Benchmark for MgAuGa (P-62m)

Lattice constant c
- measured: 3.374 Å (296 K, X-ray diffraction)
- calculated, GGA-PBEsol: 3.05 Å
- calculated, r²SCAN: 3.386 Å

Volume
- measured: 17.62 Å³/atom (296 K, diffraction)
- calculated, GGA-PBEsol: 17.41 Å³/atom
- calculated, r2SCAN+rVV10: 17.45 Å³/atom
- calculated, GGA-PBE: 18.35 Å³/atom
- calculated, SevenNet-0 (machine-learned potential): 18.06 Å³/atom
- calculated, r²SCAN: 17.68 Å³/atom

Lattice constant a
- measured: 7.368 Å (296 K, X-ray diffraction)
- calculated, r²SCAN: 7.356 Å
- calculated, GGA-PBEsol: 7.385 Å